DFT results

- tetragonal Ag6InSi [P4/mmm], ε_biax = +1% in the (001) plane: PET-OMat-S (machine-learned potential) atomic volume 18 Å³ per atom
- rock-salt TiN [Fm-3m], +1.2% biaxial strain in the (001) plane: GFN1-xTB (tight binding) atomic volume 9 Å³ per atom [experiment: unstrained TiN (Fm-3m): volume = 9.51 Å³/atom (diffraction)]
- tetragonal B12PbSn [P4/mmm], pressure: 6 GPa: GGA-PBE atomic volume 10 Å³ per atom
- monoclinic Ba2LaTaO6 [C2/m], ε_biax = -1% in the (001) plane: RPBE theoretical energy gap 3.7 eV
- orthorhombic TiSO5 [Pnma], under +4.5% shear between [100] and [001]: GGA-PBE strain energy Es 2.852 meV atom⁻¹, σ_shear 1.599 GPa
- rhombohedral Ni4In7Sb [R3m]: GGA-PBE theoretical energy gap 0.0 eV
- Pd2NiB3 [Cmcm], +2% uniaxial strain along [010]: CHGNet 0.3.0 (machine-learned potential) strain energy Es 0.912 meV atom⁻¹, uniaxial normal stress (compression negative) 1.491 GPa
- δ-ZrH2: GGA-PBEsol atomic volume 9 Å³ per atom [experiment: ZrH2 (I4/mmm): volume = 9.13 Å³/atom (diffraction)]
- tetragonal CuGaF2Cl2 [P4mm], in the unit cell of CuInF2Cl2: PBE+D3(BJ) average distance from each atom to its closest neighbor 2.162 angstrom
- rhombohedral ZrTaSiN [R3m]: WC atomic volume 14 Å³ per atom
- CuTaS3 [Pnma], +1.2% biaxial strain in the (001) plane: PET-OMat-S+D3(BJ) (machine-learned potential) atomic volume 19 Å³ per atom [experiment: unstrained CuTaS3 (Pnma): volume = 19.80 Å³/atom (diffraction)]
- CsCl-type RuAl, uniaxially strained by +2.4% along [001]: LDA+SOC density of states within about 0.2 eV of the Fermi energy 0.801 states/eV per atom, mean carrier speed at the Fermi energy 5.392 10⁵ m/s